Simulation summary

- Ti4Mn2Rh4Au2Al3Ga (Fmm2): HSE density of states within about 0.4 eV of the Fermi energy 0.262 states/eV per atom, energy of mixing ΔE_mix (reference states: Ti₂MnRh₂AuGa₂ and Ti₂MnRh₂AuAl₂, both in space group P-4m2) -0.516 meV/atom
- Cu₂AgAu₄ (No. 55), neutral Cu-on-Au antisite (11-fold site), supercell of 28 atoms: LDA density of states within about 0.4 eV of the Fermi energy 0.307 states/eV per atom
- TaS₂ (No. 166): r2SCAN+rVV10 density of states within about 0.4 eV of the Fermi energy 0.460 states/eV per atom
- NbTa₃Hf₂C₆ (No. 2): GGA-PBEsol density of states within about 0.4 eV of the Fermi energy 0.285 states/eV per atom
- CaRh4P3 (P4/mmm), neutral P-on-Ca antisite, 32-atom cell: r²SCAN density of states within about 0.4 eV of the Fermi energy 0.371 states/eV per atom
- ZnCaSi (No. 194), Ni-for-Zn substitution, 1 of 8 replaced: LDA density of states within about 0.4 eV of the Fermi energy 0.367 states/eV per atom
- Co₅Zr (No. 216), neutral vacant Zr site, supercell of 24 atoms: GAM density of states within about 0.4 eV of the Fermi energy 1.442 states/eV per atom, spin polarization near the Fermi level -73.47 %, total magnetic moment per cell 31.69 Bohr magnetons, largest atomic spin magnetic moment 1.932 Bohr magnetons
- Pt2ZnGa2 (P-3m1): GGA-PBEsol density of states within about 0.4 eV of the Fermi energy 0.310 states/eV per atom
- rock-salt ScS, B-for-S substitution, 12.5% B doping: r²SCAN density of states within about 0.4 eV of the Fermi energy 0.373 states/eV per atom
- Ga₇Ni₅Sc (No. 44), Si-for-Ga substitution (next to 7 Ga, 6 Ni and 1 Sc), 7.14% Si doping: BEEF-vdW (remark: doubtful: the average over energy may be far from the value at the Fermi level itself, and can even change the other way) density of states within about 0.4 eV of the Fermi energy 0.487 states/eV per atom
- Sn₂Ni₃Au₂ (No. 166), neutral Au self-interstitial, supercell of 28 atoms: r²SCAN density of states within about 0.4 eV of the Fermi energy 0.443 states/eV per atom
- Ti2NiSi2 (P4/mbm): HSE density of states within about 0.4 eV of the Fermi energy 0.367 states/eV per atom, isotropic shear modulus μ (Hill approximation) 113.5 GPa, E_VRH 280.5 GPa, C11 308.8 GPa, C12 97.62 GPa, C13 129.1 GPa
- UBi2 (P4/nmm): HSE (remark: not the ground state) density of states within about 0.4 eV of the Fermi energy 0.346 states/eV per atom, spin polarization near the Fermi level 7.48 %, largest atomic spin magnetic moment 2.072 Bohr magnetons [measured: ordered moment = 2.1 μB (for U)]
- Ti (No. 12), Hf at a substitutional site (site 1 of 2), 1 of 36 replaced: GGA-PBEsol density of states within about 0.4 eV of the Fermi energy 1.427 states/eV per atom
- Mo₃Nb₂ (No. 166): optPBE-vdW density of states within about 0.4 eV of the Fermi energy 0.591 states/eV per atom
- VGe₂ (No. 139): AM05 density of states within about 0.4 eV of the Fermi energy 0.484 states/eV per atom
- TaZrSe₂Te₂ (No. 164), neutral Ta-on-Te antisite, supercell of 24 atoms: r2SCAN+D3(BJ) density of states within about 0.4 eV of the Fermi energy 0.429 states/eV per atom
- Hf3ZrIn3 (P63/m), neutral Zr interstitial, 28-atom cell: r2SCAN+SOC density of states within about 0.4 eV of the Fermi energy 0.679 states/eV per atom
- CuPdHf₆ (No. 12): GGA-PBEsol density of states within about 0.4 eV of the Fermi energy 0.840 states/eV per atom
- WNb₃SeTe₇ (No. 8), Ta-for-Nb substitution (site 2 of 3), 1 of 9 replaced: HSE density of states within about 0.4 eV of the Fermi energy 0.506 states/eV per atom
- Mg2Y (I41/amd), Ta substituting for Y, 1 in 8: vdW-DF2 density of states within about 0.4 eV of the Fermi energy 0.976 states/eV per atom
- Al₄CoRu₃ (No. 123), Fe-for-Co substitution, 1 of 4 replaced: GGA-PBEsol density of states within about 0.4 eV of the Fermi energy 0.748 states/eV per atom
- A15 Cr₃Ge: BEEF-vdW density of states within about 0.4 eV of the Fermi energy 0.799 states/eV per atom
- Sc2PBi (P63/mmc): r2SCAN+rVV10 density of states within about 0.4 eV of the Fermi energy 0.434 states/eV per atom
- Zn2Al2InMnS8 (C2/m): GGA-PBEsol density of states within about 0.4 eV of the Fermi energy 0.224 states/eV per atom, spin polarization near the Fermi level 7.34 %, largest atomic spin magnetic moment 3.465 Bohr magnetons, energy of mixing ΔE_mix (reference states: Zn₂In₃MnS₈ and Zn₂Al₃MnS₈, both in space group R-3m) 13.28 meV/atom
- NiY₂N₂ (No. 139), Co-for-Ni substitution, 1 of 5 replaced: r²SCAN density of states within about 0.4 eV of the Fermi energy 0.239 states/eV per atom, spin polarization near the Fermi level -24.95 %, total magnetic moment per cell 1.393 Bohr magnetons, largest atomic spin magnetic moment 1.659 Bohr magnetons
- CoCrVNb (No. 139): GGA-PBEsol density of states within about 0.4 eV of the Fermi energy 0.980 states/eV per atom, spin polarization near the Fermi level 14.09 %, isotropic shear modulus μ (Hill approximation) 63.47 GPa, E_VRH 173.3 GPa, maximum zone-centre phonon frequency ω_max of the modelled cell 300.7 1/cm, largest atomic spin magnetic moment 0.768 Bohr magnetons
- Zn₂ScLa (No. 123), Hf-for-La substitution, 1 of 8 replaced: vdW-DF3-opt2 density of states within about 0.4 eV of the Fermi energy 0.949 states/eV per atom
- CoIrZr₂ (No. 123), Sc-for-Zr substitution, 1 of 16 replaced: r²SCAN (remark: not the ground state) density of states within about 0.4 eV of the Fermi energy 0.564 states/eV per atom, spin polarization near the Fermi level 34.73 %, total magnetic moment per cell 12.53 Bohr magnetons, largest atomic spin magnetic moment 1.690 Bohr magnetons
- Hg₃CdS₄ (No. 221): r2SCAN+rVV10 density of states within about 0.4 eV of the Fermi energy 0.296 states/eV per atom
- Hf3Zr5Au8In4 (Amm2): r²SCAN density of states within about 0.4 eV of the Fermi energy 0.536 states/eV per atom, isotropic shear modulus μ (Hill approximation) 60.56 GPa, E_VRH 158.7 GPa, energy of mixing ΔE_mix (reference states: Hf₂Au₂In and Zr₂Au₂In, both in space group P42/mnm) 1.031 meV/atom, νH 0.311, polycrystalline longitudinal sound velocity 4.207 km s⁻¹
- Al₂MoW₅ (No. 115), neutral vacant Mo site, supercell of 32 atoms: TPSS density of states within about 0.4 eV of the Fermi energy 0.471 states/eV per atom